{"compound": "NiBe₄Al", "space_group": "F4̄3m, #216", "method": "BEEF-vdW", "volume [Å³/atom]": 9.2}
{"compound": "ordered BSe₀.₅S₀.₅", "space_group": "P3m1, #156", "method": "r2SCAN", "volume [Å³/atom]": 15.9}
{"compound": "YAl₂Ge₂", "space_group": "P3̄m1, #164", "method": "PBE", "volume [Å³/atom]": 21.1, "expt.": "volume = 20.52 Å³/atom (diffraction)"}
{"compound": "NpO3", "space_group": "I4/mcm", "method": "r2SCAN", "volume [Å³/atom]": 17.9}
{"compound": "KSbF₆", "space_group": "R3̄, #148", "method": "LDA", "volume [Å³/atom]": 13.5}
{"compound": "PdSO₄", "space_group": "C2/c, #15", "method": "r2SCAN", "volume [Å³/atom]": 14.2}
{"compound": "DyThAsS₂", "space_group": "Pnma, #62", "system": "spin-restricted", "method": "r2SCAN", "volume [Å³/atom]": 23.6}
{"compound": "CaLu₂O₄", "space_group": "Pnma, #62", "method": "r2SCAN", "volume [Å³/atom]": 13.1, "expt.": "volume = 13.29 Å³/atom (diffraction)"}
{"compound": "TmPdGa2", "space_group": "Cmcm", "method": "r2SCAN", "volume [Å³/atom]": 17.8, "expt.": "volume = 17.85 Å³/atom (diffraction)"}
{"compound": "Cs2LiScBr6", "space_group": "P63mc", "method": "r2SCAN+rVV10", "volume [Å³/atom]": 31.4}
{"compound": "RbLi₂Bi", "space_group": "Pmmn, #59", "method": "HSE06+D3", "volume [Å³/atom]": 27.9}
{"compound": "NaCaSb₃O₉", "space_group": "P1̄, #2", "method": "r2SCAN", "volume [Å³/atom]": 13.8}